WC run on HfZrS2Se2, 2D sheet, biaxial in-plane strain ε = +1% finished: IP = 6.06 eV
HSE06@PBE run on FeSi-type ruthenium monosilicide in No. 198 (remark: doubtful: the step to a band edge, which was taken from another method's bands, may not hold here) finished: calculated minimum direct band gap = 0.419 eV [measured: band gap = 0.31 eV (activated resistivity)]
PBE run on orthorhombic Y2BiSbO7 in No. 74 finished: atomic volume = 14.1 Å³ per atom
PBE+D3(BJ) run on orthorhombic In6P5As in No. 21 finished: calculated band gap = 0.48 eV
SevenNet-0 (machine-learned potential) run on orthorhombic barium indium niobate in No. 38 (remark: without LO-TO splitting) finished: highest-frequency Γ mode without LO–TO splitting = 709 cm-1
PBE+U run on trigonal lithium hexafluoromanganate(IV) in No. 163, spin-unpolarized (remark: doubtful: it includes the strain energy of another functional's geometry) finished: total energy relative to the ferromagnetically initialized calculation = 3637 meV per Mn atom
LDA run on 1T-tantalum disulfide, uniaxial strain ∥ [1-100]: -0.5% finished: electronic DOS in a window of about ±0.2 eV centered on the Fermi energy = 0.467 states/eV per atom, ⟨vF⟩ = 5.594 10⁵ m/s, strain energy Es = 0.213 meV atom⁻¹, σ_uniaxial (tensile > 0) = -0.949 GPa
r2SCAN run on trigonal KZnLuH6 in No. 156 (remark: doubtful: it relaxed to a cell whose proportions differ from the given one's by over 8%) finished: atomic volume = 11.1 Å³ per atom
PBE+D3(BJ) run on trigonal MoReSn2S8 in No. 156, (0001) biaxial strain, ε = -1.5% finished: unit cell dimension a = 3.342 Å, unit-cell parameter c = 23.69 Å, mass per unit volume = 5.624 g/cc, mean nearest-neighbour distance = 2.482 Å, minimum first-shell distance around Re = 2.402 Å, longest Re–X distance (X = first-shell neighbor) = 2.406 Å
PET-MAD-S 1.6 (machine-learned potential) run on orthorhombic Nb3Mo3PtAl in No. 25 (remark: without LO-TO splitting) finished: highest-frequency Γ mode without LO–TO splitting = 321 cm-1
PBE run on cubic Li8S3O in No. 221, (001) biaxial strain, ε = +2.25% finished: atomic volume = 14.1 Å³ per atom
r2SCAN run on monoclinic Zr2SbAs3S12 in No. 6 finished: mass per unit volume = 2.887 g/cc, mean nearest-neighbour distance = 2.236 Å, unit cell dimension a = 7.182 Å, lattice parameter b = 9.752 Å, unit-cell parameter c = 7.513 Å, β angle of the conventional unit cell = 92.85 °
PBE run on hexagonal TmVB2 in No. 194 finished: unit cell dimension a = 3.503 Å, unit-cell parameter c = 10.26 Å
PBE run on rhombohedral Cd4HgSSe4 in No. 160 finished: atomic volume = 28.7 Å³ per atom
PBE run on orthorhombic Ru3Fe2Ge2Si in No. 55 finished: atomic volume = 13.2 Å³ per atom
PET-OMat-S (machine-learned potential) run on InAuSb2 in P3m1 finished: wavenumber of the lowest-lying optical phonon at the Brillouin zone centre (negative if imaginary) = 40.42 cm-1